DFT results

orthorhombic Ni₂PdCoMn₄ (Cmmm), 10 GPa; PET-OMat-S (machine-learned potential); atomic volume: 11 A^3/atom
tetragonal Pb₃SnSSe₃ (I4mm); HSE06 (remark: doubtful: it includes the strain energy of another functional's geometry); enthalpy of formation: -0.5 eV/atom
orthorhombic scandium digermanide (Cmcm); AM05; N(E) within ~0.2 eV of E_F: 0.401 states/eV per atom
trigonal In₂Ni₃ (P-3m1); PBEsol; N(E) within ~0.2 eV of E_F: 0.815 states/eV per atom; shear modulus (VRH average): 22.23 GPa; Young's modulus E in the Hill approximation: 63.07 GPa; stiffness matrix element C11: 174.5 GPa; stiffness matrix element C12: 131.7 GPa; stiffness matrix element C13: 87.69 GPa
cubic perovskite potassium cadmium trifluoride; DD-r²SCANH; photon energy at which the absorption coefficient reaches 10 μm⁻¹: 10.17 eV; reflectance R at λ = 589 nm: 2.322 %; n at 589 nm: 1.359; extinction coefficient at 589 nm: 0.000; n at 193 nm: 1.409; extinction coefficient at 193 nm: 0.000; vs lab value: KCdF3 (Pnma): refractive index = 1.46 (at 589 nm)
trigonal Mo₂VPb₂Se₁₀ (P-3m1); r²SCAN+rVV10; magnetization M: 0.1 Bohr magnetons per atom
WCo2Pt (I4/mmm), at 5 GPa; PBEsol; atomic volume: 12 A^3/atom
Li2CdSTe (P3m1), +3% biaxial strain in the (0001) plane; PBEsol; conduction-band effective mass: 0.15 m0
tetragonal Cu₅HgPt₄ (P4/mmm); PET-OMat-S (machine-learned potential); B_0: 157 GPa
rhombohedral CrVW₃N₅ (R3m), 4.5 GPa; PBEsol+DMFT (remark: not the ground state); largest paramagnetic-state d-shell local moment at long times: 2.672 μ_B; maximum short-time (τ = 0) d-shell moment: 2.931 μ_B
tetragonal ZnCoHfSc (P4mm), AFM, alternating (001) planes; r2SCAN (remark: doubtful); magnetization M: 0.0 Bohr magnetons per atom
monoclinic Ga₂In₃P₂As₃ (Cm); MACE-MPA-0 (machine-learned potential); shear modulus (VRH average): 27.78 GPa; Young's modulus E in the Hill approximation: 72.34 GPa; ν_H: 0.302; theoretical Vickers hardness (H_v, empirical model): 4.195 GPa; polycrystalline longitudinal elastic wave velocity v_l: 4.455 km s⁻¹; polycrystalline transverse sound velocity: 2.373 km s⁻¹
Na2LaInSe4 (P2/m); PET-MAD-S 1.6 (machine-learned potential); B_0: 39 GPa
rhombohedral lanthanum aluminium oxide (R-3c); HSE06; computed band gap: 5.3 eV; vs lab value: band gap = 5.6 eV (single crystal, optical measurement)
triclinic SnAu₂BaSeS₃ (P1); PBEsol; conduction-band effective mass: 0.40 m0
rhombohedral CH₆F₆N₃As (R-3m); HSE06+D3; computed band gap: 5.3 eV